{"formula": "wurtzite AsB", "sg": "#186", "case": "4 GPa", "xc": "DFT-HSE06", "calculated smallest direct gap [eV]": 3.164, "experiment": "AsB (F-43m) at ambient pressure: smallest direct gap 4.12 eV (298 K, ellipsometry)"}
{"formula": "monoclinic AuCsKP", "sg": "#11", "case": "2 GPa", "xc": "DFT-r2SCAN", "calculated smallest direct gap [eV]": 1.013}
{"formula": "monoclinic Ag2GeMgSe2Te2", "sg": "#5", "case": "using the Ag2CdGeSe2Te2 cell parameters", "xc": "DFT-HSE06", "calculated smallest direct gap [eV]": 0.978}
{"formula": "ilmenite-type GeO3Zn", "case": "+3% isotropic strain within the (11-20) plane", "xc": "r²SCAN+D3(BJ)", "calculated smallest direct gap [eV]": 2.990}
{"formula": "trigonal Al3BN3P", "sg": "#156", "case": "using the Ga3BN3P cell parameters", "xc": "B3PW91", "calculated smallest direct gap [eV]": 2.513}
{"formula": "tetragonal Mg2O5Zn3", "sg": "#119", "case": "3 GPa", "xc": "r²SCAN0", "calculated smallest direct gap [eV]": 4.232, "experiment": "Zn0.6Mg0.4O (alloy, wurtzite, P63mc): optical gap 4.35 eV (film, 298 K, approximate, excitonic absorption edge, barrier layers, optical transmittance)"}
{"formula": "tetragonal AcBrS", "sg": "#129", "case": "+1.2% [001] uniaxial strain", "xc": "DFT-HSE06", "calculated smallest direct gap [eV]": 4.479, "energy relative to the unstrained cell [meV/atom]": 1.101, "uniaxial stress, positive in tension [GPa]": 0.899}
{"formula": "triclinic S2Se2TeZr", "sg": "#2", "xc": "rev-vdW-DF2", "calculated smallest direct gap [eV]": 0.701}
{"formula": "rhombohedral O6PbSnY2", "sg": "#148", "case": "using the La2PbSnO6 cell parameters", "xc": "evGW@r²SCAN", "calculated smallest direct gap [eV]": 4.349}
{"formula": "hexagonal HfO4Si", "sg": "#186", "xc": "DFT-HSE06", "calculated smallest direct gap [eV]": 6.306}
{"formula": "orthorhombic AuCsF4Rb2", "sg": "#44", "xc": "DFT-HSE06", "calculated smallest direct gap [eV]": 2.748}
{"formula": "hexagonal LiNPb", "sg": "#186", "xc": "DFT-HSE06", "calculated smallest direct gap [eV]": 1.885}
{"formula": "CsSrTlCl6", "sg": "P312", "xc": "HISS", "calculated smallest direct gap [eV]": 4.343}
{"formula": "SnHg4Se5", "sg": "I-4", "case": "on the lattice of SnCd4Se5", "xc": "DFT-r2SCAN", "calculated smallest direct gap [eV]": 0.952}
{"formula": "trigonal F2N2O6Zr", "sg": "#164", "xc": "HSE06+D3", "calculated smallest direct gap [eV]": 4.609}
{"formula": "monoclinic As3Ga5In2Sb4", "sg": "#8", "xc": "DFT-HSE06", "calculated smallest direct gap [eV]": 0.440, "hole mass (harmonic mean over directions) [m_e]": 0.072}
{"formula": "rhombohedral HgNSY", "sg": "#166", "xc": "HSE06+D3(BJ)", "calculated smallest direct gap [eV]": 0.777, "hole mass (harmonic mean over directions) [m_e]": 0.360}
{"formula": "tetragonal Cl4Cs2RbTl", "sg": "#139", "case": "ε = +2% along [001], all other strain components zero", "xc": "DFT-PBEsol", "calculated smallest direct gap [eV]": 3.876}
{"formula": "Al5NP4", "sg": "I-4", "xc": "RS-DDH", "calculated smallest direct gap [eV]": 2.330}
{"formula": "tetragonal AgAl2AuSe4", "sg": "#82", "xc": "r²SCAN+D3(BJ)", "calculated smallest direct gap [eV]": 1.203}
{"formula": "triclinic BrINbS2", "sg": "#2", "xc": "HSE06+D3", "calculated smallest direct gap [eV]": 2.399}
{"formula": "orthorhombic Mo2O8Zr", "xc": "DFT-HSE06", "calculated smallest direct gap [eV]": 4.787}
{"formula": "triclinic Bi2O8SSb4", "sg": "#2", "xc": "DFT-r2SCAN", "calculated smallest direct gap [eV]": 2.260}
{"formula": "trigonal Al5N6Sc", "sg": "#156", "case": "-3% isotropic strain within the (0001) plane", "xc": "r²SCANh", "calculated smallest direct gap [eV]": 4.023}
{"formula": "tetragonal As2Ba2Ca2O", "sg": "#139", "xc": "DD-r²SCANH", "calculated smallest direct gap [eV]": 1.488}
{"formula": "ScCuSe2", "sg": "P-421m", "case": "on the lattice of ScCuS2", "xc": "r²SCAN+D3(BJ)", "calculated smallest direct gap [eV]": 0.975}
{"formula": "BaCu2P4", "sg": "Fddd", "case": "on the lattice of BaAu2P4", "xc": "HSEsol", "calculated smallest direct gap [eV]": 0.825}
{"formula": "Nb2O5", "sg": "C2/m", "xc": "r²SCAN+rVV10", "remark": "doubtful: it relaxed to a cell whose proportions differ from the given one's by over 8%", "calculated smallest direct gap [eV]": 3.003, "experiment": "Nb2O5 (orthorhombic, Pbam): band gap 3.5 eV"}
{"formula": "tetragonal CuInTe2", "sg": "#122", "case": "-1.5% (110) biaxial strain, out-of-plane dimension fixed", "xc": "DFT-r2SCAN", "calculated smallest direct gap [eV]": 0.502, "experiment": "unstrained CuInTe2 (I-42d): band gap 0.95 eV"}
{"formula": "RbIn2ClBr2", "sg": "I4/mmm", "xc": "evGW@r²SCAN", "calculated smallest direct gap [eV]": 3.264}
{"formula": "rhombohedral Au3KRb2Sb2", "sg": "#166", "case": "2 GPa", "xc": "DFT (LDA)", "calculated smallest direct gap [eV]": 1.139}
{"formula": "AgAlS2", "sg": "Pna21", "xc": "DFT (LDA)", "calculated smallest direct gap [eV]": 1.983, "experiment": "AgAlS2 (chalcopyrite, I-42d): band gap 3.13 eV"}